Within rev-vdW-DF2, Ti_In in beta-indium monoselenide (P63/mmc) (1-in-16 replacement) (remark: doubtful: the moment doesn't fit the electron count, so bands are partly filled on this k-mesh) is found to have a theoretical largest gap near EF of 0.377 eV and a theoretical highest occupied to lowest unoccupied eigenvalue gap of 0.000 eV. When InSe (P63/mmc) is measured, the band gap is 1.34 eV (as the energy of the lowest free exciton, at 17 K, by optical absorption, on a single crystal). The (100) surface of Cs2CuAuI6 (I4/mmm) (12.1 Å thick layer) was studied in GGA-PBEsol, where its theoretical Eg equals 0.53 eV. Within Stillinger-Weber (force field), CdHgZn3Te5 (Cm) is found to have a V/N of 30.4 Å³/atom. The (110) surface of half-Heusler NiMnSb (4.1 Å thick layer) was studied in MACE-MPA-0 (machine-learned potential), where its surface energy equals 1.06 J/m². Within LDA, the (001) surface of NbPtSi (Pnma) (7.4 Å film) is found to have a work function of 4.51 eV. The (001) surface of TiMnO4 (P2/c) (9.7 Å thick layer) was studied in LDA (remark: not the ground state), where its ionization energy equals 6.53 eV. BiGaTeO6 (P312) was studied in GGA-PBEsol, where its conduction-band effective mass equals 0.51 m_e. Within GGA-PBEsol, Au_Cd in chalcopyrite cadmium silicon arsenide (1-in-10 replacement) (remark: doubtful) is found to have an energy of substitution of 0.86 eV. Ga4AlN2P3 (R3m) was studied in r²SCAN, where its ΔHf equals -0.38 eV/atom. Y_Ca in CaAgGe2 (Pnma) (1-in-8 replacement) was studied in GGA-PBEsol, where its density of states within about 0.4 eV of the Fermi energy equals 0.271 states/eV per atom. Within GGA-PBEsol, Ag_Pt in MnPtGe (P-6m2) (1-in-12 replacement) is found to have a density of states within about 0.4 eV of the Fermi energy of 0.478 states/eV per atom, a near-EF spin polarization of -27.20 % and a largest single-site spin moment (m_max) of 3.587 Bohr magnetons. Within GGA-PBEsol, C_i[0] in chromium monosilicide (CrSi) (P4/nmm) (32-atom supercell, Cr-rich conditions) is found to have a formation energy E_f of 1.99 eV. Within r²SCAN, MoPt3 (Pmmm) is found to have a density of states within about 0.2 eV of the Fermi energy of 0.683 states/eV per atom and a mean magnitude of the group velocity on the Fermi surface of 5.614 10⁵ m/s. The (001) surface of MnSbTe (P21/c) (8.9 Å thick layer) was studied in BEEF-vdW (remark: doubtful), where its theoretical Eg equals 0.00 eV. Within r²SCAN, Co_Ge (8-fold site) in Ca5Ge3O (Fmmm) (1-in-12 replacement) is found to have a density of states within about 0.4 eV of the Fermi energy of 0.450 states/eV per atom, a near-EF spin polarization of -2.66 %, a M_tot per cell of 4.789 Bohr magnetons and a largest single-site spin moment (m_max) of 2.042 Bohr magnetons. V_N[0] (site 1 of 2) in boron nitride (BN) (P-6m2) (48-atom supercell) was studied in HSE, where its theoretical largest gap near EF equals 2.832 eV, its theoretical highest occupied to lowest unoccupied eigenvalue gap equals 0.724 eV, its M_tot per cell equals 1 Bohr magnetons and its largest single-site spin moment (m_max) equals 0.098 Bohr magnetons. As measured, undoped BN (P-6m2) has an optical gap of 6.04 eV (deep-UV cryogenic micro-photoluminescence of the exciton). The (110) surface of TiMo2 (I4/mmm) (6.6 Å film) was studied in GGA-PBEsol, where its work function equals 4.68 eV. Within r²SCAN, I substituting for Te (next to 3 Ge and 3 Sc) in a sheet of ScGeTe3 (1 in 12) is found to have a density of states within about 0.4 eV of the Fermi energy of 0.388 states/eV per atom. Within PET-OMat-S (machine-learned potential), Sc2MnGe2 (P4/mbm) (remark: not the ground state) is found to have a polycrystalline shear modulus in the Voigt-Reuss-Hill approximation of 64.83 GPa, a modulus of elasticity (Hill average) of 154.5 GPa, a C11 of 150.7 GPa, a C12 of 30.88 GPa, a C13 of 60.61 GPa and a C33 of 149.3 GPa. A neutral Mg-on-Ga antisite in MgPdGa (I4mm) (27-atom cell) was studied in r²SCAN, where its density of states within about 0.4 eV of the Fermi energy equals 0.291 states/eV per atom. Within GGA-PBEsol, Fe5Co5PtNi (Imm2) is found to have a density of states within about 0.4 eV of the Fermi energy of 0.848 states/eV per atom, a near-EF spin polarization of -56.22 % and a largest single-site spin moment (m_max) of 2.918 Bohr magnetons. Co_Ga[0] (8-fold site) in SrCo2Ga5 (Immm) (32-atom supercell) was studied in LDA, where its density of states within about 0.4 eV of the Fermi energy equals 0.687 states/eV per atom, its near-EF spin polarization equals -9.32 %, its M_tot per cell equals 1.859 Bohr magnetons and its largest single-site spin moment (m_max) equals 1.092 Bohr magnetons. Within HSE, the (001) surface of MnP-type nickel monosilicide (5.5 Å thick layer) (remark: doubtful: it includes the strain energy of another functional's geometry) is found to have a surface energy of 1.98 J/m². A (100)-cut slab of V5GaAl2 (t_film ≈ 9 Å, surface ∥ parent {110}_tet, Zn replacing the outermost Al) was studied in GGA-PBEsol, where its theoretical Eg equals 0.00 eV. Within r2SCAN+rVV10, Cd2Zn3STe4 (R3m) is found to have a V/N of 28.8 Å³/atom. The (010) surface of Rb2Li2PbO4 (C2/m) (3.4 Å thick layer) was studied in r²SCAN, where its ionization energy equals 3.97 eV. The (100) surface of CaPt2Ga2 (I4/mmm) (8.2 Å thick layer) was studied in HSE (remark: doubtful: it includes the strain energy of another functional's geometry), where its surface energy equals 1.06 J/m². The (11-20) surface of rubidium monoxide (Rb2O) (R-3m) (8.3 Å thick layer) was studied in HSE, where its theoretical direct band gap equals 1.258 eV. MnFePd3Ni3 (Pmmm) was studied in PBEsol+DMFT, where its theoretical Eg equals 0.00 eV. H_i[0] in YAu8Al4 (C2/m) (26-atom host supercell, chemical potentials taken from the elemental phases) was studied in r2SCAN+SOC (remark: doubtful: it includes the strain energy of another functional's geometry), where its formation energy E_f equals 0.82 eV. Within GGA-PBEsol, the (100) surface of Cs3Ag2Cl3Br2 (I4/mmm) (5.1 Å thick layer) is found to have an ionization energy of 5.35 eV. Within GGA-PBEsol, Rb_Ra in RaAs3 (C2/m) (1-in-8 replacement) is found to have an energy of substitution of 1.30 eV.